First-principles data

Compound & Symmetry & Case & lab value & Theory & Remark & Result \\
\hline
CuO & C2/m & - & - & PBEsol & - & electronic DOS in a window of about ±0.2 eV centered on the Fermi energy 0.522 states/eV per atom; average band velocity magnitude at E_F 2.589 10⁵ m/s \\
ZrSeTe & C2/m & +1.6% uniaxial strain along [010] & - & SOGGA & - & electronic DOS in a window of about ±0.2 eV centered on the Fermi energy 0.140 states/eV per atom \\
SnSi5C6 & R3 & -2% uniaxial strain along [0001] & - & GFN1-xTB (tight binding) & - & calculated bandgap energy 2.94 eV \\
C52H62Si2 & P-1, no. 2 & under 1.5 GPa & C52H62Si2 (P-1) at ambient pressure: volume 9.86 Å³/atom (296 K, diffraction) & rVV10 & doubtful: the cell isn't fully relaxed & atomic volume 8.3 Å^3/atom \\
Cu7Ag2 & P-31m & - & - & rSCAN & - & electronic DOS in a window of about ±0.2 eV centered on the Fermi energy 0.239 states/eV per atom \\
vanadium nickel germanide VNiGe & P-62m, no. 189 & - & - & SevenNet-l3i5 (machine-learned potential) & without LO-TO splitting & ω_max(Γ) 295 cm⁻¹ \\
C12H12Br4CuN2 & P-1, no. 2 & under 2 GPa & - & LDA & - & electronic DOS in a window of about ±0.4 eV centered on the Fermi energy 0.083 states/eV per atom \\
Ni4Cu5Sn3 intermetallic & P3m1, no. 156 & - & - & r2SCAN+rVV10 & - & atomic volume 13.1 Å^3/atom \\
Li2Sn3SiTe6 & C2/m, no. 12 & - & - & r2SCAN & - & mass per unit volume 5.824 g/cc; mean NN distance 2.947 Å; lattice parameter a 18.62 Å; unit-cell edge length b 4.246 Å; unit-cell parameter c 8.625 Å; interaxial angle β in the conventional cell 103.2 deg \\
B-Nb2O5 & C2/c, no. 15 & - & refractive index 2.64 (B, at 632.8 nm) & G0W0+BSE & - & E_b (lowest direct exciton) 0.464 eV; photon energy of the first optically allowed exciton resonance 3.607 eV; index of refraction n at a wavelength of 589 nm accounting for electron-hole attraction 2.504 \\
magnesium gallium sulfide Mg2Ga2S5 & P-3m1, no. 164 & (0001) in-plane biaxial strain of +1% & - & sX-LDA & - & calculated minimum direct energy gap 1.942 eV; E_strain 1.249 meV/atom; mean biaxial stress (tension positive) 1.517 GPa \\
Pd5Ni4 & Immm & +1% uniaxial strain along [100] & - & PBEsol & - & electronic DOS in a window of about ±0.2 eV centered on the Fermi energy 1.604 states/eV per atom; near-E_F spin polarization -74.48 %; maximum local spin moment 0.801 μB; E_strain 0.688 meV/atom; tension-positive uniaxial stress 1.758 GPa \\